Simulation summary

BaBi2Ta2O9 (barium bismuth tantalate) (I4/mmm) by SevenNet-l3i5 (machine-learned potential) -> formation energy -2.3 eV/atom
ordered As2S1.5Te1.5, free-standing 2D crystal, under an in-plane biaxial strain of -3% by r²SCAN (remark: doubtful) -> ionization potential 5.8 eV
C6H9N3S2 (P21), external pressure of 1 GPa by HSE06+D3(BJ) -> computed band gap 2.7 eV
ordered ZnS0.5Se0.25Te0.25 (Pm) by r²SCAN -> hole mass (harmonic mean over directions) 0.331 m_e
As3Ir2N (P21) by HSE06 -> computed band gap 0.9 eV
HfSiGe2O8 (P-1), P-1 order with 50% unlike pairs by PBEsol -> electron effective mass 0.33 m_e
kesterite Ag2S4SiZn, -1.5% biaxial strain parallel to (001) by HSE06 -> computed smallest direct gap 3.014 eV, energy relative to the unstrained cell 2.695 meV/atom, mean in-plane stress, positive in tension -1.037 GPa [measured: unstrained Ag2S4SiZn (Pc): optical gap = 3.28 eV (at an unstated temperature, by diffuse reflectance spectroscopy)]
C2H6IP (Pbca) by rVV10 (remark: doubtful) -> hole mass (harmonic mean over directions) 6.700 m_e